First-principles data

- Ba3Ga2Ge2 (Immm): PET-MAD-S 1.6 (machine-learned potential) volume per atom 31.2 A^3/atom
- TiSnPtTe6 (R3): r2SCAN+D3(BJ) volume per atom 28.5 A^3/atom
- LiCrS2 (C2/m): PBEsol volume per atom 14.9 A^3/atom [measured: LiCrS2 (P-3m1): volume 15.57 Å³/atom (diffraction)]
- Pt3Ge (I4/mcm), at 9 GPa: PET-OMat-S (machine-learned potential) volume per atom 15.0 A^3/atom
- Ag2CdGeTe4 (I-42m), -1.5% uniaxial strain along [100]: r2SCAN volume per atom 32.1 A^3/atom
- SnGeSi6 (P1): r2SCAN volume per atom 22.0 A^3/atom
- SrPdSi2 (Cmcm): SevenNet-0 (machine-learned potential) volume per atom 20.7 A^3/atom
- Co2InAg3Ru4 (Amm2): PBEsol volume per atom 14.3 A^3/atom
- NbRuCo4 (F-43m), +1.5% biaxial strain in the (111) plane: MACE-MPA-0 (machine-learned potential) volume per atom 12.6 A^3/atom
- KLiZn3O4 (Cm), +1.5% biaxial strain in the (001) plane: r2SCAN volume per atom 12.4 A^3/atom
- Fr9Bi2Sb (Immm): PBEsol volume per atom 50.8 A^3/atom
- TiAlCu3 (R3m), R3m order with 57% unlike pairs: SevenNet-0 (machine-learned potential) volume per atom 13.3 A^3/atom